According to HSE06, MgScPtCu (F-43m) has an E_f of -0.76 eV/atom.
At the vdW-DF-cx level, MgZnS2 (I-42d) (+3% uniaxial strain along [110]) shows an atomic volume of 21.8 Å3/atom.
According to r²SCAN+D3(BJ), VCdBr4 (C2/m) has an average electron effective mass of 0.37 m₀.
At the r2SCAN level, AgAcPb2Se4 (I4/mmm) (remark: doubtful) shows an average high-frequency dielectric constant of 11.81 and a static refractive index n(0) averaged over directions of 3.436.
At the r2SCAN level, CdAlSbTe (R3m) shows a mass density of 5.042 g/cm^3, an average distance from each atom to its closest neighbor of 2.701 angstrom, an a-axis lattice constant of 4.463 angstrom, a c lattice constant of 22.27 angstrom and a Te-site bond distance averaged over the first neighbor shell of 2.659 angstrom.
At the PBEsol level, Sc6Sn2C (P-3m1) (on the lattice of Sc6Sn2O) shows an ab-plane electron-phonon resistivity at 300 K of 59.10 μΩ-cm, a phonon-limited electrical resistivity ρ_c at 300 K of 102.0 μΩ-cm, an electron-phonon mass enhancement parameter λ of 0.459 and an electron mean free path at 300 K of 2.465 nm.
At the PBEsol level, Hg3STeSe (Cc) shows an atomic volume of 29.3 Å3/atom.
According to r2SCAN, NiGeO3 (R-3) has an a-axis lattice constant of 4.924 angstrom, a c lattice constant of 13.70 angstrom, a mass density of 6.213 g/cm^3 and an average distance from each atom to its closest neighbor of 1.893 angstrom.
At the HSE06+D3 level, LiBO2 (C2/c) shows a lowest zone-center optical phonon frequency (negative if imaginary) of 151.6 cm^-1.
At the HSE06 level, Ni3Au3Ag2 (Fmm2) (remark: doubtful: the cell isn't fully relaxed) shows a computed bandgap energy of 0.00 eV.
At the PBEsol level, AgRu7 (P4/mmm) shows a density of electronic states g(E) within roughly 0.2 eV on either side of the Fermi level of 1.010 states/eV per atom, a Hill-averaged shear modulus G_H of 155.0 GPa, a Young's modulus (Voigt–Reuss–Hill average) of 392.7 GPa, a second-order elastic constant C11 of 568.9 GPa, a second-order elastic constant C12 of 90.50 GPa and a second-order elastic constant C13 of 201.2 GPa.
At the PBEsol level, AuAg2Zn (P4/mmm) (in the AuCu2Zn lattice) shows a density of electronic states g(E) within roughly 0.2 eV on either side of the Fermi level of 0.263 states/eV per atom, a mean Fermi velocity ⟨v_F⟩ of 10.22 10⁵ m/s, a Drude plasma energy ħω_p averaged over directions of 8.533 eV, a Drude plasma frequency for light polarized in the basal plane of 8.800 eV, a ħω_p,c of 7.974 eV and a product of resistivity and electron mean free path, averaged over directions of 8.203 10⁻¹⁶ Ω m².
According to r2SCAN, MgYScCo2 (I-4m2) has an E_f of 0.05 eV/atom.
When KLuS2 (R-3m) is measured, the volume is 24.61 Å³/atom (301 K, diffraction). According to WC, KLuS2 (R-3m) has an atomic volume of 24.1 Å3/atom.
According to r²SCAN+SOC, Mg3Cu2In (P4/mmm) has a density of electronic states g(E) within roughly 0.2 eV on either side of the Fermi level of 0.312 states/eV per atom.
According to PBEsol, CaGeF6 (Fm-3m) has an average high-frequency dielectric constant of 1.916, a static refractive index n(0) averaged over directions of 1.384 and a refractive index difference n_e − n_o of 0.000.
At the PET-MAD-S 1.6 (machine-learned potential) level, Hf2Ti3VN6 (P-3m1) shows a lowest zone-center optical phonon frequency (negative if imaginary) of 80.10 cm^-1.
At the r2SCAN level, L12 HfPt3 (Pm-3m) shows a density of electronic states g(E) within roughly 0.2 eV on either side of the Fermi level of 0.059 states/eV per atom, a Drude plasma energy ħω_p averaged over directions of 2.310 eV and a product of resistivity and electron mean free path, averaged over directions of 81.09 10⁻¹⁶ Ω m².
According to MACE-MPA-0 (machine-learned potential), Sn2Ge2SSe3 (R3m) (uniaxially strained by +0.75% along [11-20]) (remark: doubtful: it relaxed to a cell whose proportions differ from the given one's by over 8%) has a strain energy E_s of -2.859 meV/atom and a uniaxial stress σ (positive in tension) of 0.324 GPa.
In experiments on unstrained BaSbO3 (breathing-distorted cubic perovskite, Fm-3m), the highest zone-centre phonon is 672 cm⁻¹ (powder, Raman scattering). At the PBEsol level, BaSbO3 (R-3) (under biaxial strain of -0.75% in the (11-20) plane) (remark: without LO-TO splitting) shows a top zone-centre optical mode of 573 cm^-1.
According to r2SCAN, SrCd2O3 (Immm) (in the SrZn2O3 lattice) has an average distance from each atom to its closest neighbor of 2.130 angstrom and a mean distance between the cadmium site and the 5 closest atoms of 2.131 angstrom.
According to PBEsol+DMFT, L21 TaCo2Al (uniaxially strained by -0.75% along [110]) has a max. long-lived d moment (PM state) of 0.492 μ_B, a largest instantaneous d-shell magnetic moment of 1.456 μ_B and a quasiparticle mass renormalization of 1.876.
At the r2SCAN level, half-Heusler HfPtGe (F-43m) (P = 5 GPa) shows an a-axis lattice constant of 6.070 angstrom, a mass density of 13.25 g/cm^3, an average distance from each atom to its closest neighbor of 2.628 angstrom, a shortest Ge–X distance (X in the first shell) of 2.628 angstrom, a distance from Ge to its farthest first-shell neighbor of 2.628 angstrom and a ΔV/V of -2.773 %.
According to HSE06, C40 VSi2 (P6_222) (remark: without LO-TO splitting) has a top zone-centre optical mode of 449 cm^-1.
According to BEEF-vdW, Ti2VAu (Ama2) has an E_f of -0.20 eV/atom.
According to N12-SX, RuPSe (P2_1/c) (P = 9 GPa) has a computed bandgap energy of 0.95 eV.
At the TASK level, BaIn2P2 (R-3m) shows a computed direct band gap of 0.953 eV.
At the PET-MAD-S 1.6 (machine-learned potential) level, ScV2N (Cmmm) (remark: without LO-TO splitting) shows a top zone-centre optical mode of 644 cm^-1.
According to HSE06, Cd4SnSe5 (I4/mmm) (on the lattice of Cd4SnS5) has a computed bandgap energy of 0.00 eV.
According to r2SCAN, Ga2Al3Bi5 (I-4m2) (remark: without LO-TO splitting) has a top zone-centre optical mode of 312 cm^-1.
Measurements on unstrained ZrMo2O8 (Pmn21) find a volume of 17.87 Å³/atom (diffraction). At the PBEsol level, LT-ZrMo2O8 (under biaxial strain of +0.8% in the (001) plane) shows an atomic volume of 18.2 Å3/atom.
According to HSE06, MgCu2GeTe3Se (Cm) has an E_f of -0.45 eV/atom.